Simulation summary

ordered CdSe0.75S0.25 (P-43m) / Stillinger-Weber (force field) / average volume per atom: 27.0 Å^3/atom
InAl5Sb6 (P31m) / DFT-LDA / average volume per atom: 29.5 Å^3/atom
Ga12TeS5Se6 (P31m) / PBE+D3(BJ) / average volume per atom: 23.8 Å^3/atom
rock-salt barium monoxide (Fm-3m) / rigid-ion Morse (force field) / average volume per atom: 20.8 Å^3/atom
MoSSe (Pm) / PBE+D3(BJ) / average volume per atom: 18.5 Å^3/atom
Zn3CdO4 (Pm-3m) / GGA-PBE / average volume per atom: 11.2 Å^3/atom
Ga8P7N (Fm-3m) / GGA-PBE / average volume per atom: 16.3 Å^3/atom
orthorhombic germanium monosulfide (Pnma) / rev-vdW-DF2 / average volume per atom: 20.9 Å^3/atom [expt.: volume 20.54 Å³/atom (diffraction)]
Zn2CdSn3O6 (Cm) / GGA-PBE / average volume per atom: 17.9 Å^3/atom
CaBGeP (P4/nmm) / MACE-MPA-0 (machine-learned potential) / average volume per atom: 18.6 Å^3/atom
ScSb3SeTe5 (Cm) / SevenNet-0+D3(BJ) (machine-learned potential) / average volume per atom: 28.6 Å^3/atom
In8CuAu (C222) / PET-OMat-S (machine-learned potential) / average volume per atom: 25.1 Å^3/atom
ordered W0.5Mo0.5 (Cmme) / PET-OMat-S (machine-learned potential) / average volume per atom: 16.0 Å^3/atom
ordered InTe0.5Se0.5 (R3m) / PET-OMAD-S+D3(BJ) (machine-learned potential) / average volume per atom: 29.9 Å^3/atom
InGaO3 (R32) / MACE-MPA-0 (machine-learned potential) / average volume per atom: 11.6 Å^3/atom [expt.: InGaO3 (P63/mmc): volume 11.42 Å³/atom (diffraction)]
NaLi3H8N4 (C2) / GGA-PBEsol / average volume per atom: 8.8 Å^3/atom
ordered Ge0.5Si2.5N4 (Pm) / PET-OMat-S (machine-learned potential) / average volume per atom: 10.9 Å^3/atom
GaIn3P3As (Pm) / PET-MAD-S 1.6 (machine-learned potential) / average volume per atom: 25.0 Å^3/atom
ZnCd2SeTe2 (Imm2) / r²SCAN / average volume per atom: 30.8 Å^3/atom
ZrTaMo (Cmmm) / EAM (force field) / average volume per atom: 18.3 Å^3/atom
α-iron / GGA-PBE / average volume per atom: 11.3 Å^3/atom [expt.: volume 11.78 Å³/atom (diffraction)]
fcc elemental silver / GGA-PBE / average volume per atom: 17.8 Å^3/atom [expt.: volume 17.06 Å³/atom (diffraction)]
rammelsbergite (nickel diarsenide) (Pnnm) / DFT-LDA / average volume per atom: 15.6 Å^3/atom [expt.: volume 16.29 Å³/atom (diffraction)]
Al3GaIn2P3As3 (Cm) / GGA-PBEsol / average volume per atom: 23.2 Å^3/atom
Mg4Ge2SnSiN8 (P1) / DFT-LDA / average volume per atom: 11.9 Å^3/atom
ordered LiCl0.75Br0.25 (R-3m) / MACE-MPA-0 (machine-learned potential) / average volume per atom: 18.2 Å^3/atom
CrWO6 (Pmm2) / PET-MAD-S 1.6 (machine-learned potential) (remark: doubtful: it relaxed to a cell whose proportions differ from the given one's by over 8%) / average volume per atom: 14.0 Å^3/atom
Sn2Mn3VTa2 (Amm2) / PET-OMat-S (machine-learned potential) / average volume per atom: 16.5 Å^3/atom
dicalcium stannide (P63/mmc) / GGA-PBE / average volume per atom: 30.4 Å^3/atom
ordered Nb3Al0.5In0.5 (Pm-3) / GGA-PBE / average volume per atom: 18.2 Å^3/atom
baddeleyite-type TiO2 (P21/c) / MACE-MPA-0+D3(BJ) (machine-learned potential) / average volume per atom: 9.7 Å^3/atom [expt.: volume 8.68 Å³/atom (diffraction)]
Ti2HfC3 (P-3m1) / MACE-MPA-0 (machine-learned potential) / average volume per atom: 11.0 Å^3/atom